Task: estimate the DFT-r2SCAN result for Li2Ce2MgIr2 (Cmmm, no. 65).
Answer: formation energy -0.42 eV/atom

Q: What does r2SCAN0 give for coesite (SiO2)?
A: The volume is 11.3 Å³/atom.
Measurements on it find a volume of 11.39 Å³/atom (diffraction).